DFT results

Task: estimate the HSE result for Sr2LuNbO6 (space group P21/c).
Answer: calculated smallest direct gap 4.95 eV, crystal density 6.52 g/cm3 and formation energy with respect to competing phases -42 meV per atom

Q: What does r²SCAN+U give for Co3TiO5 (space group C2)?
A: The volume is 10 A^3/atom.

Q: What does r²SCAN give for Li2FeC (space group P6/mmm)?
A: The net magnetization is 0.0 μB/atom.

Q: What does r²SCAN+rVV10 give for NaSnC$_{4}$ (space group P$\bar{3}$m1)?
A: The calculated band-gap energy is 0.0 eV.

Task: estimate the GGA-PBE result for Zr$_{2}$FeOs$_{3}$ (space group R$\bar{3}$m).
Answer: highest magnetic moment on any atom 1.88 μ_B, saturation magnetic polarisation J$_{s}$ 0.18 T, magnitude of the spin polarisation of the Fermi-level density of states 31 % and energy change from FM to the most stable non-FM ordering 6 meV per magnetic atom

Task: estimate the PBEsol+DMFT at 600 K result for Ba$_{2}$FeO$_{4}$ (space group Cmce) (double counting: following, kelvin: 600).
Answer: magnetic-ion share of the DOS at whichever edge of that gap has the smaller share 46 %

Q: What does HSE give for Na$_{2}$Bi$_{2}$Fe$_{3}$F$_{17}$ (space group P$\bar{1}$)?
A: The calculated smallest direct gap is 3.99 eV.

Task: estimate the r²SCAN result for Sr$_{2}$MnReO$_{6}$ (space group I4/mmm).
Answer: crystal density 6.85 g/cm3, formation energy with respect to competing phases 4 meV per atom, cohesive energy (E$_{coh}$) 5.64 eV per atom and D(E$_{F}$) 0.20 per eV per atom

Q: What does r²SCAN give for ordered Sc$_{0.5}$Al$_{0.5}$N (space group R$\bar{3}$m)?
A: The crystal density is 4.23 g/cm3 and the formation energy with respect to competing phases is 182 meV per atom.

Q: What does HSE give for KF (space group Fm-3m)?
A: The calculated band-gap energy is 8.1 eV.
In the lab, it shows a band gap of 10.9 eV (rocksalt, 80 K, direct, Γ15(3/2)-Γ1 interband threshold, optical absorption).

Q: What does r²SCAN+rVV10 give for PtGeTe (space group P2$_{1}$) (without spin polarization)?
A: The volume is 21 A^3/atom.

Q: What does HSE give for CuSe (space group C2/c)?
A: The volume is 23 A^3/atom.
In the lab, CuSe (P63/mmc) shows a volume of 19.31 Å³/atom (diffraction).

Q: What does r²SCAN give for Na2(N3)F (space group C2/m)?
A: The volume is 13 A^3/atom.

Task: estimate the r²SCAN+rVV10 result for ordered Cs$_{0.5}$Rb$_{0.5}$PdF$_{3}$ (space group Fm$\bar{3}$m).
Answer: crystal density 5.65 g/cm3, formation energy with respect to competing phases 1 meV per atom and cohesive energy (E$_{coh}$) 3.76 eV per atom

Q: What does r²SCAN+U give for Li$_{2}$CuFeO$_{4}$ (space group I$\bar{4}$m2)?
A: The formation energy from the elements is -1.6 eV per atom.

Task: estimate the HSE result for perovskite cesium cadmium fluoride.
Answer: formation energy from the elements -2.6 eV per atom

Task: estimate the r²SCAN result for LuMnRu$_{2}$ (space group Fm$\bar{3}$m).
Answer: crystal density 11.36 g/cm3, cohesive energy (E$_{coh}$) 5.21 eV per atom and D(E$_{F}$) 0.751 per eV per atom

Q: What does r²SCAN give for EuCoIrAs$_{2}$ (space group I$\bar{4}$m2)?
A: The calculated band-gap energy is 0.0 eV.

Task: estimate the r²SCAN+U result for Sr$_{3}$BiFe$_{4}$O$_{12}$ (space group Pmm2).
Answer: formation energy from the elements -2.0 eV per atom

Task: estimate the r²SCAN result for NaYSi2O6 (space group P21/c).
Answer: formation energy from the elements -3.2 eV per atom

Task: estimate the r²SCAN result for Ra$_{2}$SrMoO$_{6}$ (space group P6$_{3}$mc).
Answer: volume 18 A^3/atom

Task: estimate the r²SCAN result for β-C$_{3}$N$_{4}$.
Answer: net magnetization 0.0 μB/atom

Task: estimate the r²SCANh result for Zn$_{2}$AlAsN$_{4}$ (space group I$\bar{4}$).
Answer: calculated smallest direct gap 3.51 eV and crystal density 5.42 g/cm3

Task: estimate the r²SCAN+U result for K$_{2}$FeSiO$_{4}$ (space group I$\bar{4}$).
Answer: volume 15 A^3/atom